First-principles data

Crystal & Symmetry & System & experimental value & Theory & Remark & Result \\
\hline
NaCu2LaP2 & P-3m1 & - & - & HSE06 & - & electronic density of states near the Fermi level (within about 0.2 eV) 0.060 states/eV per atom \\
IrCuN$_4$ & Cmmm & - & - & r2SCAN & - & electronic density of states near the Fermi level (within about 0.2 eV) 0.633 states/eV per atom \\
MnFeSi$_2$ & Fm-3m & - & - & HSE06 & - & electronic density of states near the Fermi level (within about 0.2 eV) 0.393 states/eV per atom; average v$_F$ 5.100 10⁵ m/s \\
SrPd$_5$Ga$_2$ & Immm & -2.4% (100) biaxial strain & - & SOGGA11 & - & electronic density of states near the Fermi level (within about 0.2 eV) 0.285 states/eV per atom \\
ZrTiCo2 & Fm-3m & -2.4% biaxial strain in the (111) plane & - & PBEsol & - & electronic density of states near the Fermi level (within about 0.2 eV) 1.207 states/eV per atom; average v$_F$ 2.976 10⁵ m/s; maximum site-projected spin moment 0.009 μ_B; energy relative to the unstrained structure 5.954 meV per atom; mean in-plane normal stress in the tension-positive convention -1.996 GPa \\
Sb$_2$Te$_3$ & R-3m & +1.5% (10-10) biaxial strain & - & r2SCAN+D3(BJ) & - & electronic density of states near the Fermi level (within about 0.2 eV) 0.260 states/eV per atom; energy relative to the unstrained structure 1.981 meV per atom; mean in-plane normal stress in the tension-positive convention 0.774 GPa \\
WMnPd$_4$ & P4/mmm & - & - & AM05 & not the ground state & electronic density of states near the Fermi level (within about 0.2 eV) 0.551 states/eV per atom; electron spin polarization in an energy window around E$_F$ 0.65 %; maximum site-projected spin moment 3.804 μ_B \\
LaAgIn5 & P4/mmm & -1.5% biaxial strain in the (001) plane & - & r2SCAN & doubtful & electronic density of states near the Fermi level (within about 0.2 eV) 0.403 states/eV per atom \\
ThCr2Si2-type BaPd$_2$As$_2$ & - & - & - & OFR2 & - & electronic density of states near the Fermi level (within about 0.2 eV) 0.451 states/eV per atom \\
Ir5Ni3 & I-4m2 & - & - & TM & - & electronic density of states near the Fermi level (within about 0.2 eV) 1.630 states/eV per atom \\
Au$_5$Zn$_4$Al & P4/mmm & - & - & SCAN+rVV10 & - & electronic density of states near the Fermi level (within about 0.2 eV) 0.227 states/eV per atom \\
Mn$_5$Pt & P-62m & at the lattice parameters of Mn$_5$Ni & - & OFR2 & - & electronic density of states near the Fermi level (within about 0.2 eV) 1.120 states/eV per atom \\
V3RhPt4 & Amm2 & at 16 GPa & - & vdW-DF-cx & - & electronic density of states near the Fermi level (within about 0.2 eV) 0.961 states/eV per atom \\
La$_2$Zn$_5$Al$_3$ & P-4m2 & - & - & AM05 & doubtful & electronic density of states near the Fermi level (within about 0.2 eV) 0.390 states/eV per atom \\
FeIr$_4$AgGa$_2$ & P4/mmm & - & - & SCAN+rVV10 & - & electronic density of states near the Fermi level (within about 0.2 eV) 0.460 states/eV per atom; electron spin polarization in an energy window around E$_F$ -1.08 %; maximum site-projected spin moment 3.362 μ_B \\
Ca$_2$IrPtO$_6$ & P-3m1 & at the lattice parameters of Ba$_2$IrPtO$_6$ & - & PBEsol & doubtful & electronic density of states near the Fermi level (within about 0.2 eV) 0.865 states/eV per atom; electron spin polarization in an energy window around E$_F$ -15.31 % \\
Au$_4$Ni$_2$Li$_3$ & C2/m & - & - & HSE06 & - & electronic density of states near the Fermi level (within about 0.2 eV) 0.282 states/eV per atom \\
Zr$_2$WSi$_2$ & P4/mbm & - & - & PBEsol & - & electronic density of states near the Fermi level (within about 0.2 eV) 0.325 states/eV per atom \\
HfTi3Ge4 & Pmmm & +2.25% shear strain between [100] and [010] & - & r2SCAN & - & electronic density of states near the Fermi level (within about 0.2 eV) 0.432 states/eV per atom; energy relative to the unstrained structure 0.680 meV per atom; shear stress component 0.629 GPa \\
NbS & I4$_1$md & - & - & LDA & - & electronic density of states near the Fermi level (within about 0.2 eV) 0.578 states/eV per atom; average v$_F$ 4.522 10⁵ m/s \\
CuSnAs & R-3m & - & - & rev-vdW-DF2 & - & electronic density of states near the Fermi level (within about 0.2 eV) 0.337 states/eV per atom \\
PtCo2Pd & P3m1 & - & - & LDA & - & electronic density of states near the Fermi level (within about 0.2 eV) 0.878 states/eV per atom; average v$_F$ 3.822 10⁵ m/s; electron spin polarization in an energy window around E$_F$ -47.29 %; maximum site-projected spin moment 1.780 μ_B; local orbital moment on the most magnetic species 0.102 μ_B \\
Fe$_3$Se$_4$ & C2/m & - & ordered moment 2.27 μB (monoclinic Cr3S4 type, powder, for Fe, 4.2 K, neutron diffraction) & r2SCAN+rVV10 & - & electronic density of states near the Fermi level (within about 0.2 eV) 0.521 states/eV per atom; electron spin polarization in an energy window around E$_F$ -16.03 %; maximum site-projected spin moment 1.708 μ_B \\
rock-salt HgO & Fm-3m & - & - & r2SCAN-L & - & electronic density of states near the Fermi level (within about 0.2 eV) 0.401 states/eV per atom; average v$_F$ 2.887 10⁵ m/s \\